Computed values

| formula | symmetry | system | experimental value | method | remark | result |
|---|---|---|---|---|---|---|
| Te10 Ti4 Zr1 | P-3m1 | - | - | DFT (LDA) | - | volume 25.7 Å³/atom |
| Ba3 Bi4 Sc2 | C2/m | -1.5% (100) biaxial strain | - | evGW0@r2SCAN | doubtful: the step to a band edge, which was taken from another method's bands, may not hold here | theoretical smallest direct gap 1.149 eV |
| Ga1 Pd5 | Pmmn | - | - | WC | - | density of states within about 0.4 eV of the Fermi level 0.939 states/eV per atom |
| Sc4 Se5 Te1 | C2 | +2.4% axial strain in the [100] direction | - | DFT-PBEsol | - | theoretical band gap 0.73 eV |
| ψ-Au$_{3}$In$_{2}$ | - | - | - | DFT-HSE06 | doubtful: it includes the strain energy of another functional's geometry | energy of formation -0.20 eV/atom |
| Ag1 Nb3 | P4/nmm | - | Ag1 Nb3 (phase not stated): band gap = 0 eV (a metal, no gap) | HSE12 | - | theoretical band gap 0.00 eV |
| Cd5 Hg3 Se6 Te2 | R3m | - | - | DFT-r2SCAN | - | energy of formation -0.51 eV/atom |
| AlB2-type TaB2 | P6/mmm | - | volume = 8.90 Å³/atom (diffraction) | WC | - | volume 9.1 Å³/atom |
| Co1 Gd1 Ge3 | I4mm | - | - | SevenNet-l3i5 (machine-learned potential) | - | volume 18.2 Å³/atom |
| B4 Os1 U1 | Cmmm | - | - | AM05+SOC | doubtful: the average over energy may be far from the value at the Fermi level itself, and can even change the other way | density of states within about 0.4 eV of the Fermi level 0.763 states/eV per atom |
| spinel ZnGa$_{2}$O$_{4}$ | Fd-3m | - | refractive index = 1.948 (spinel, single crystal, at 600 nm, ellipsometry) | HSE06+BSE | - | reflectance at 589 nm 11.08 %; refractive index at 589 nm 1.998 |
| Cu2 Fe1 Pd4 Pt2 | Imm2 | - | - | mBEEF | - | density of states within about 0.2 eV of the Fermi level 0.579 states/eV per atom; spin polarisation near the Fermi level -15.49 %; largest spin moment on one atom 3.479 μB |
| GeS | Amm2 | - | GeS (amorphous): density = 3.31 g/cm³ | r2SCAN+rVV10 | - | density 4.094 g/cm³; mean distance to the nearest neighbour 2.396 Å; lattice constant a 3.581 Å; lattice constant b 8.815 Å; lattice constant c 8.072 Å; mean distance from the Ge site to its first shell of neighbours 2.479 Å |
| Au1 H2 Na1 S2 | Pm | with the lattice vectors of NaAgH$_{2}$S$_{2}$ | - | DFT-PBEsol | - | theoretical smallest direct gap 0.967 eV |
| Mo9 Ti1 Zr2 | Immm | - | - | DFT-r2SCAN | - | density of states within about 0.4 eV of the Fermi level 0.656 states/eV per atom |
| Bi1 Li3 O4 | I-42m | - | - | DFT-PBEsol | without LO-TO splitting | top optical phonon 599 cm-1 |
| Al1 O3 Ti1 | Pnma | +3% (001) biaxial strain | - | DFT-PBEsol | - | net moment 0.20 μB/atom |
| Ir1 Ni3 Si2 | P-6m2 | - | - | rSCAN | - | density of states within about 0.2 eV of the Fermi level 0.545 states/eV per atom |
| Al1 Mg2 Si2 | Immm | -0.8% axial strain in the [010] direction | - | DFT (LDA) | - | density of states within about 0.2 eV of the Fermi level 0.318 states/eV per atom; energy relative to the unstrained cell 0.692 meV/atom; uniaxial stress, positive in tension -1.543 GPa |
| Hf3 Ir2 Ru4 Ti3 | P4/mmm | - | - | DFT-PBEsol | without LO-TO splitting | top optical phonon 252 cm-1 |
| C2 P13 | R-3m | - | - | LAK | - | density of states within about 0.4 eV of the Fermi level 0.485 states/eV per atom |
| Ge1 In1 P1 | P3m1 | - | - | B1WC | - | theoretical band gap 0.79 eV |
| gamma-nitrogen (N) | - | - | - | CHGNet 0.3.0 (machine-learned potential) | doubtful: it includes the strain energy of another functional's geometry | energy relative to the P63/mmc structure 4.48 meV/atom |
| Ba1 Bi1 Hg1 Na1 | F-43m | - | - | DFT-PBEsol | - | energy of formation -0.63 eV/atom |